DFT results

Crystal	Space group	System	Method	Remark	Calculated bandgap [eV]	measured
cubic pyrochlore Pb₂Nb₂O₇	-	-	HSE06@PBE	-	2.6	-
GeTiO4	P63	-	HSE06	-	6.1	-
SnSiO₄	I4₁/amd, no. 141	-	HSE06	-	4.1	-
RbCa₄AsO₃	P-6m2, no. 187	[0001] axis strained by +1.6%, remaining dimensions unchanged	r2SCAN	-	1.7	-
TlBiS₂	R-3m, no. 166	(0001) in-plane biaxial strain of +0.75%	HSE06@PBE	-	0.9	unstrained TlBiS2 (R-3m): band gap 0.4 eV
β-SiC	-	uniaxially strained by +2.4% along [001]	GW (G₀W₀@LDA)	-	2.1	unstrained SiC (3C, F-43m): band gap 2.36 eV (approximate)
NaAgSe	P4/nmm, no. 129	-	PBE+D3(BJ)	doubtful: the gap is so narrow that the bands may be crossed or inverted	0.1	-
CdZnAl₄O₈	F-43m, no. 216	uniaxially strained by +4.5% along [110]	mBJ	-	4.7	-
ZrTiSi₂	Pmn2₁, no. 31	uniaxially strained by -1.5% along [010]	PBEsol	-	0.0	-
TaNbC₂	R-3m, no. 166	(0001) in-plane biaxial strain of +1.5%	r²SCAN+D3(BJ)	-	0.0	-
1T-HfSe₂	-	-	rev-vdW-DF2	-	0.3	band gap 1.1 eV
WCrSe4	P-6m2	+4.5% shear strain between [1-100] and [0001]	GW (G₀W₀@PBE)	-	0.9	-